According to PET-OMat-S (machine-learned potential), B2 PtHf has an average volume per atom of 18 Å^3/atom. In experiments on it, the volume is 16.85 Å³/atom (diffraction). At the DFT (PBE) level, LiAgF2 (space group Pmn21) shows an average volume per atom of 14 Å^3/atom. According to DFT (PBE), AlNb₄C₃ MAX phase has an average volume per atom of 13 Å^3/atom. According to PET-OMAD-S (machine-learned potential), Al4NAs2Sb (space group Pmm2) has an average volume per atom of 20 Å^3/atom. According to SevenNet-l3i5 (machine-learned potential), Ni₄CoRu₃ (space group P2/m) has an average volume per atom of 12 Å^3/atom. According to DFT (PBEsol), GaInSb₂ (space group Pmmn) (under 4 GPa) has an average volume per atom of 24 Å^3/atom. According to WC, Ba2ZrTiO6 (space group Pmm2) (+3% biaxial strain in the (001) plane) has an average volume per atom of 14 Å^3/atom. According to r2SCAN meta-GGA, AuO₂ (space group I4₁/amd) has an average volume per atom of 14 Å^3/atom. At the DFT (PBEsol) level, TiO₂ (space group Pnma) (biaxially strained by +3% in the (010) plane) shows an average volume per atom of 17 Å^3/atom. Experiment gives unstrained TiO2 (P42/mnm) a volume of 10.39 Å³/atom (300 K, diffraction). At the PET-OMAD-S+D3(BJ) (machine-learned potential) level, Mo₃WS₈ (space group Pmm2) (under 3 GPa) shows an average volume per atom of 16 Å^3/atom. At the rev-vdW-DF2 level, Sn₄C₃Ge (space group P3m1) shows an average volume per atom of 19 Å^3/atom. At the rigid-ion Morse (force field) level, Zn₂MgO₃ (space group P3m1) shows an average volume per atom of 12 Å^3/atom. At the PET-MAD-S 1.6 (machine-learned potential) level, Ag₁₀LaBa (space group Pmmm) shows an average volume per atom of 22 Å^3/atom. According to PET-OMat-S (machine-learned potential), Ti₄ZrN₅ (space group R3̄m) (biaxially strained by +1.6% in the (101̄0) plane) has an average volume per atom of 10 Å^3/atom. According to PBE+D3(BJ), Ca₂Cl₃Br (space group P3m1) has an average volume per atom of 29 Å^3/atom. At the DFT-LDA level, AlB₅N₆ (space group P6̄m2) shows an average volume per atom of 10 Å^3/atom. According to PET-MAD-S 1.6+D3(BJ) (machine-learned potential), 2H-CuInO2 (space group P63/mmc) (+1.6% biaxial strain in the (11-20) plane) has an average volume per atom of 14 Å^3/atom. Experimentally, unstrained CuInO2 (R-3m) has a volume of 13.60 Å³/atom (diffraction). According to RPBE, double perovskite MoZnBa₂O₆ has an average volume per atom of 14 Å^3/atom. According to r2SCAN+SOC, AsCu3 (space group Pm-3m) has an average volume per atom of 13 Å^3/atom. Experiment gives AsCu3 (P-3c1) a volume of 13.48 Å³/atom (diffraction). According to PET-OMat-S (machine-learned potential), TiSi₅C₆ (space group P3m1) (uniaxial strain ε = -0.5% along [112̄0]) has an average volume per atom of 11 Å^3/atom. At the r2SCAN meta-GGA level, Mg₃PAs (space group Pmm2) shows an average volume per atom of 23 Å^3/atom. According to DFT (PBEsol), rock-salt CaS has an average volume per atom of 22 Å^3/atom. Experimentally, it has a volume of 23.03 Å³/atom (diffraction). At the PET-MAD-S 1.6 (machine-learned potential) level, Al₂YLuO₆ (space group R32) (biaxially strained by +1.5% in the (101̄0) plane) (remark: doubtful: the cells may differ in a second way, such as a distortion that only some of them made, so their differences needn't come from the stated change) shows an average volume per atom of 10 Å^3/atom. At the DFT (PBEsol) level, Ca₂SbCl (space group P3m1) shows an average volume per atom of 33 Å^3/atom. At the DFT (PBEsol) level, Na2H6SeSO10 (space group P1) shows an average volume per atom of 11 Å^3/atom. At the DFT-LDA level, GaIn₃Te₄ (space group I422) (biaxially strained by +0.75% in the (001) plane) shows an average volume per atom of 29 Å^3/atom. At the PET-OMat-S (machine-learned potential) level, AlGaCO (space group P3m1) (under 10 GPa) shows an average volume per atom of 11 Å^3/atom. At the GFN1-xTB (tight binding) level, SnSi5 (space group P-3m1) shows an average volume per atom of 23 Å^3/atom. At the DFT (PBEsol) level, As (space group R3̄m) shows an average volume per atom of 20 Å^3/atom. As measured, As (Cmce) has a volume of 22.13 Å³/atom (diffraction). According to r2SCAN meta-GGA, SnPbSTe (space group Pmm2) has an average volume per atom of 31 Å^3/atom. According to DFT (PBEsol), Al₅GaPAs₅ (space group Cm) has an average volume per atom of 22 Å^3/atom. At the SevenNet-0 (machine-learned potential) level, CdMgSi (space group I4̄m2) shows an average volume per atom of 23 Å^3/atom.